Crystal; Symmetry; Case; Functional; Remark; Result; experiment
orthorhombic Nb₃VCr₂Co₂; Fmm2, #42; -; r²SCAN; -; volume 14 Å³ per atom; -
rhombohedral Ba₂Pd₆GaAs; R3̄m, #166; -1% [0001] uniaxial strain; r²SCAN; -; mean strain normal to the load axis 0.344 %; -
rhombohedral Fe₃C; R3̄c, #167; parallel (FM) spin order; r²SCAN; -; "mean density of states in a window of roughly ±0.2 eV centred on EF 0.501 states/eV per atom; near-EF spin polarization -51.81 %; max. atomic spin moment ms 2.461 μB"; -
monoclinic CuV₂Se₄; C2/m, #12; -; PET-OMat-S (machine-learned potential); -; formation energy per atom -0.6 eV atom⁻¹; -
tetragonal AlB₄N₅; I4̄, #82; -; rVV10; -; computed minimum direct band gap 4.946 eV; -
cubic MnIr₂Ge; Fm3̄m, #225; -; vdW-DF2; without LO-TO splitting; top zone-centre optical mode 203 cm-1; -
A15 Cr3Rh; Pm-3n; -0.5% biaxial strain in the (001) plane; r2SCAN-L; -; "mean density of states in a window of roughly ±0.2 eV centred on EF 1.636 states/eV per atom; strain-induced change in total energy 0.927 meV/atom; mean in-plane stress σ∥ (positive = tensile) -2.459 GPa"; -
tetragonal TaCo₆Cu; P4/mmm, #123; -; r²SCAN; -; "mean density of states in a window of roughly ±0.2 eV centred on EF 0.681 states/eV per atom; near-EF spin polarization -85.56 %; max. atomic spin moment ms 1.819 μB"; -
chalcopyrite CuAlSe₂; I4̄2d, #122; +3% (100) biaxial strain; GLLB-SC; -; CBM effective mass 0.15 m_e; -
hexagonal AgCu₃Au₃In; P6̄m2, #187; -; LDA (VWN); -; computed bandgap energy 0.0 eV; -
tetragonal Hf₂Ge; I4/mcm, #140; +1.5% [001] uniaxial strain; HSE12s+SOC; -; computed bandgap energy 0.0 eV; unstrained Hf2Ge (I4/mcm): band gap 0 eV (metallic, no gap)
tetragonal Ag₂NiGeSe₄; I4̄, #82; AFM, alternating (110) planes; PBEsol; doubtful; total magnetic moment per atom 0.0 Bohr magnetons per atom; -
cubic PbCuTiH₆; F4̄3m, #216; -; PET-OMat-S (machine-learned potential); -; volume 11 Å³ per atom; -
monoclinic RuInO₄; P2₁/c, #14; +1.5% (001) biaxial strain; r²SCAN; -; "maximum first-shell O–neighbour separation r_max 2.139 Å; strain component in the direction normal to (001) -1.316 %"; -
Rh5Ni; P4/mmm; -; AM05; -; computed bandgap energy 0.0 eV; -
orthorhombic Rh₆CoPt; Cmmm, #65; -; HSE03; -; computed bandgap energy 0.0 eV; -